DFT results

crystal, symmetry, method, remark, enthalpy of formation [eV atom⁻¹], expt.
C16 FeZr2, -, r2SCAN, -, 0.04, -
marcasite FeTe2, -, PBE, doubtful: it includes the strain energy of another functional's geometry, -0.11, formation enthalpy -17.2 kcal/mol (298 K)
SiSn, Ama2, PET-OMat-S (machine-learned potential), -, 0.19, -
Al2InSc2N5, #12, LDA, doubtful: it includes the strain energy of another functional's geometry, -1.50, -
Co4Ti4SbAs3, #215, PBEsol, -, -0.83, -
PdBeF6, #148, SevenNet-0 (machine-learned potential), -, -1.84, -
ordered Hf0.5Zr0.5O2, #59, LAK, doubtful: it includes the strain energy of another functional's geometry, -3.84, -
Ti3WC4, #166, PET-MAD-S 1.6 (machine-learned potential), -, -0.80, -
AlIn3P2As2, Pm, PW91, doubtful: it includes the strain energy of another functional's geometry, -0.31, -
ordered Ge1.5Sn1.5N4, #174, r2SCAN, -, 0.07, -
orthorhombic CrB, -, PBEsol, doubtful: it includes the strain energy of another functional's geometry, -0.57, formation enthalpy -75.31 kJ/mol (298 K)
CaF2-type Al2Pt, -, PET-MAD-S 1.6 (machine-learned potential), -, -0.96, formation enthalpy -252 kJ/mol (quoted from the de Boer and Pretorius compilations)
GeSi2C2Sn, #119, r²SCAN+rVV10, doubtful: it includes the strain energy of another functional's geometry, 0.42, -
ordered Bi2Te0.5Se0.5, #164, WC, doubtful: it includes the strain energy of another functional's geometry, -0.12, -
Si8Ge3C3Sn2, #156, MACE-MPA-0 (machine-learned potential), doubtful: it relaxed to a cell whose proportions differ from the given one's by over 8%, 0.41, -
NbSiC2, #160, AM05, doubtful: it includes the strain energy of another functional's geometry, 0.15, -
VLiCs2S4, #70, PBE, -, -1.39, -
AgCu, P3m1, PET-OMat-S (machine-learned potential), -, 0.10, -
BiPt2Lu2Sb, #160, PBE, doubtful: it includes the strain energy of another functional's geometry, -0.99, -
InGa3Al2As6, Pm, r2SCAN, -, -0.49, -
Ga3ScO6, #148, optB88-vdW, doubtful: it includes the strain energy of another functional's geometry, -2.43, -
calcite-type InBO3, #167, PBE, -, -2.05, -
PdCo6, #12, vdW-DF-C09, doubtful: it includes the strain energy of another functional's geometry, 0.08, -
Ag3Ti, #221, PET-OMat-S (machine-learned potential), -, 0.21, -